Crystal	Symmetry	System	Method	Result	experimental value
Mn3Ru13 intermetallic	Amm2, no. 38	(122) surface plane	r²SCAN	surface energy γ 2.6 J m⁻²	-
Y8C3N	R-3m, no. 166	-	PBEsol	crystallographic density D_x 4.85 g/cm^3; energy above the lowest-energy combination of other phases 1 meV/atom; Fermi-level density of states 0.68 per eV per atom	-
Sc2S (scandium sulfide)	P4/nmm, no. 129	-	r²SCAN	maximum local magnetic moment 0.18 μB; saturation magnetisation μ_0M_s 0.07 T; abs((N_↑ − N_↓)/(N_↑ + N_↓)) at E_F 11 %; magnetic energy difference ΔE = E_other − E_FM (lowest-energy other order) 13 meV per magnetic atom	-
Zr3BeO (zirconium beryllium oxide)	Cmcm, no. 63	-	phonons alone in r²SCAN, at 300 K	conduction-electron mean free path at 300 K calculated with r2SCAN plus any correction for spin-orbit interaction 2.4 nm; ρ_ph(300 K) 61.15 micro-ohm cm	-
byströmite (MgSb2O6)	-	temperature: 300, grain: 100	Boltzmann equation in PET-MAD, on a structure that the potential relaxed and DFT didn't	proportion of lattice thermal conductivity due to interband phonon tunnelling at 300 K (Boltzmann transport, machine-learned interatomic potential) 1.00 %; Γ_4ph/Γ_total of heat-carrying modes (300 K, BTE, ML potential) 3.0 %; Λ_50 at 300 K (phonon BTE, MLIP) 93.7 nm; lattice thermal conductivity along the a axis at 300 K from the Boltzmann transport equation with a machine learning interatomic potential 26.25 W/m-K; κ_L along b at 300 K (BTE, MLIP) 26.25 W/m-K; c-axis lattice thermal conductivity at 300 K from the Boltzmann transport equation with a machine-learned potential 30.02 W/m-K	-
HfTiN (hafnium titanium nitride)	Cmmm, no. 65	-	r²SCAN	transport spin polarization (negative if minority spins dominate) 0.00 %; smallest principal plasma frequency 2.86 eV; largest principal plasma frequency 5.05 eV; resistivity scaling figure of merit ρ_0 × λ 15.1 10⁻¹⁶ Ω m²; resistivity × electron MFP, best axis 8.3 10⁻¹⁶ Ω m²; (ρλ)_max (worst axis) 26.5 10⁻¹⁶ Ω m²	-
Cu2Se3 (copper selenide)	Fdd2, no. 43	-	B3LYP	crystallographic density D_x 4.86 g/cm^3; energy above the lowest-energy combination of other phases 124 meV/atom	-
Mn2Fe5Al intermetallic	I4/mmm, no. 139	-	r²SCAN	compression modulus 143 GPa	-
TiTaSbO6	P-1, no. 2	-	r²SCANh	ε_inf 5.31; lowest Γ-point optical vibrational wavenumber 72 cm^-1; maximum zone-center phonon frequency with LO-TO splitting 914 cm^-1	-
SrSnO3 (strontium tin oxide)	R-3, no. 148	temperature: 300	Boltzmann equation in PET-MAD, on a structure that the potential relaxed and DFT didn't	average κ_L at 300 K (MLIP, BTE) 6.60 W/m-K; MLIP-BTE lattice thermal conductivity κ_L in the best-conducting direction at 300 K 6.95 W/m-K; lattice contribution to the thermal conductivity at 300 K, minimized over direction (Boltzmann equation, ML interatomic potential) 5.91 W/m-K; ratio of maximum to minimum directional lattice thermal conductivity at 300 K from the Boltzmann transport equation with a machine learning interatomic potential 1.18; orientation-averaged phonon thermal conductivity at 300 K excluding phonon-isotope scattering (BTE with MLIP force constants) 6.64 W/m-K; MLIP-predicted mean relative line width of the phonon modes at 300 K from the Peierls-Boltzmann equation 1.92 %	SrSnO3 (Pnma): thermal conductivity = 4.5 W/(m K) (polycrystal, 295 K)
NaI3O8	P-4	-	r²SCAN	net spin moment 0.0 μB per atom	-
Mg5Pd2In4	Pbam	-	r²SCAN	net spin moment 0.0 μB per atom	-